Computed values

1. Mo$_{6}$NiS$_{8}$ (R$\bar{3}$), at 8 GPa: PET-OMat-S (machine-learned potential) volume 16.3 Å³/atom
2. Si2CGe (I-42d), +1.5% biaxial strain in the (100) plane: DFT (LDA) volume 14.7 Å³/atom
3. ordered WTiSi$_{1.5}$Ge$_{0.5}$ (Pmm2), -1% biaxial strain in the (010) plane: revPBE volume 15.1 Å³/atom
4. HfSi2O6 (C222), at 3 GPa: SevenNet-0 (machine-learned potential) volume 16.8 Å³/atom
5. CdZn6Se2Te5 (R3m): DFT-PBE volume 28.7 Å³/atom
6. hexagonal diamond silicon: Tersoff (force field) volume 20.0 Å³/atom; vs observed: Si (Fd-3m): volume 20.02 Å³/atom (300 K, diffraction)
7. W$_{3}$PtS$_{8}$ (P$\bar{6}$m2): GFN1-xTB (tight binding) volume 16.9 Å³/atom
8. ScMnCo (Amm2), +1% biaxial strain in the (100) plane: MACE-MPA-0 (machine-learned potential) volume 14.1 Å³/atom